* SnPbGe2 (space group #26): r²SCAN lowest zone-centre optic mode frequency (negative when imaginary) 28.80 cm^-1
* TiHf2Nb3C3 (space group #146): LDA electronic density of states near the Fermi level (within about 0.2 eV) 1.002 states/eV per atom
* HfTiSe2Te2 (space group #10): rVV10 electronic density of states near the Fermi level (within about 0.2 eV) 0.314 states/eV per atom
* In2Ti2O7 (space group #12), ε_biax = -3% in the (001) plane: r²SCAN E_strained − E_unstrained 17.39 meV per atom, average in-plane normal stress (+ tensile, − compressive) -6.938 GPa
* Cu2CdSiSe4 (space group I-42m): LC-ωPBE computed band gap 6.37 eV
* B2NP (space group #160), (10-10) plane strained biaxially by +4.5%, remaining dimensions unchanged: HSE computed direct gap Eg,dir 1.596 eV, E_strained − E_unstrained 61.90 meV per atom, average in-plane normal stress (+ tensile, − compressive) 23.11 GPa
* TaW2Nb (space group #6): GGA-PBEsol E_f -0.06 eV atom⁻¹
* Ta4AlC2As (space group #187): MACE-MPA-0 (machine-learned potential) isotropic shear modulus μ (Hill approximation) 112.3 GPa, polycrystalline Young's modulus (Hill) 287.8 GPa, C11 377.7 GPa, C12 143.5 GPa, C13 155.1 GPa, C33 313.2 GPa
* NbWS3Te (space group #156): rVV10 density 6.583 g/cc, ⟨dNN⟩ 2.530 Å, lattice parameter a 3.392 Å, unit cell dimension c 12.67 Å, average distance from the W site to its 3 nearest neighbors 2.448 Å
* K2Li4AsSb (space group #25): PET-MAD-S 1.6 (machine-learned potential) lowest zone-centre optic mode frequency (negative when imaginary) 76.72 cm^-1
* zirconium disulfide (space group #166): HSE computed direct gap Eg,dir 2.381 eV
* Rb2Pd3Se4 (space group Fmmm), on the lattice of Cs2Pd3Se4: GGA-PBEsol computed direct gap Eg,dir 1.004 eV
* cubic indium germanate: MACE-MPA-0 (machine-learned potential) E_f -1.77 eV atom⁻¹
* calcium thioaluminate (space group #166): evGW0@r²SCAN computed direct gap Eg,dir 3.672 eV [lab value: CaAl2S4 (Fddd): band gap 4.83 eV (single crystal, 13 K, optical absorption)]
* InGa5Sb6 (space group R3): PET-MAD-S 1.6 (machine-learned potential) V/N 29.9 A^3/atom
* MgPt5 (space group Cmmm), +1.5% uniaxial strain along [100]: HISS V/N 15.0 A^3/atom
* KTlCu2BrCl3 (space group P1): HSE (remark: doubtful) electron effective mass m* 0.89 m₀
* Ti3ZnO (space group #194): r²SCAN computed band gap 0.00 eV
* barium zirconium selenide (space group #221): HSEsol+SOC computed direct gap Eg,dir 0.893 eV
* HfScInAl (space group I4/mmm): LDA (remark: doubtful: it includes the strain energy of another functional's geometry) E_f -0.36 eV atom⁻¹
* Sn2GeSi (space group #5), uniaxially strained by +2.4% along [100]: PBEsol+SOC electronic density of states near the Fermi level (within about 0.2 eV) 0.032 states/eV per atom
* La2GeMoO8 (space group #82): HSE03+SOC computed band gap 3.80 eV
* Sn5Ge2Si3 (space group #44): r²SCAN (remark: without LO-TO splitting) top zone-centre optical mode 399 cm^-1
* zinc tin antimonide (space group #122), uniaxially strained by -2% along [110]: r²SCAN lattice parameter a 6.250 Å, unit cell dimension c 12.79 Å, density 5.687 g/cc, ⟨dNN⟩ 2.676 Å, minimum first-shell distance around Sb 2.628 Å, distance from antimony to the furthest atom in its first coordination sphere 2.833 Å [lab value: unstrained ZnSnSb2 (chalcopyrite, I-42d): a = 6.273, c = 12.546 Å (298 K), density 5.752 g/cm³ (X-ray)]
* Nb8Tl (space group Fmmm), on the lattice of Nb8Al: optB86b-vdW electronic density of states near the Fermi level (within about 0.2 eV) 0.906 states/eV per atom
* TaIrNi (space group #44): r²SCAN density 16.79 g/cc, ⟨dNN⟩ 2.664 Å, lattice parameter a 2.959 Å, unit-cell edge length b 3.512 Å, unit cell dimension c 8.219 Å, average distance from the Ni site to its 12 nearest neighbors 2.731 Å
* Lu3ScS8 (space group P1): MACE-MPA-0 (machine-learned potential) isotropic shear modulus μ (Hill approximation) 30.61 GPa, polycrystalline Young's modulus (Hill) 81.07 GPa, VRH Poisson's ratio 0.324, longitudinal wave velocity of the polycrystalline aggregate 4.694 km/s, speed of sound (shear waves, polycrystal) 2.394 km/s, elastic-constant Debye temperature TD 287.6 K
* CoPt3 (space group Pm-3m), +3.6% shear strain between [110] and [001]: r²SCAN+SOC (remark: doubtful: the cells may be in different spin or electronic states, so their differences needn't come from the stated change) electronic density of states near the Fermi level (within about 0.2 eV) 0.783 states/eV per atom, maximum spin magnetic moment on a single atom 2.261 μB, max. abs. orbital moment on a single atom 0.067 μB [lab value: unstrained CoPt3 (Cu3Au type, Pm-3m): ordered moment 1.64 μB (for Co, atomically ordered)]
* PbCd3Zn2Se6 (space group #8): GGA-PBEsol V/N 26.3 A^3/atom
* Li2MgSnSe4 (space group #82): GGA-PBEsol elastic-constant Debye temperature TD 200.1 K
* Hf2Mo2CN3 (space group P4/mmm): GGA-PBEsol electronic density of states near the Fermi level (within about 0.2 eV) 0.535 states/eV per atom, isotropic shear modulus μ (Hill approximation) 156.3 GPa, polycrystalline Young's modulus (Hill) 401.7 GPa, C11 676.2 GPa, C12 173.7 GPa, C13 127.3 GPa
* NbW2Ir3 (space group P4/mmm): GGA-PBEsol lowest zone-centre optic mode frequency (negative when imaginary) 76.88 cm^-1, phonon-limited in-plane resistivity ρab at 300 K 8.407 uOhm cm, e-ph resistivity at 300 K (I ∥ c) 13.77 uOhm cm, λe-ph 0.437, conduction-electron mean free path at 300 K 9.178 nm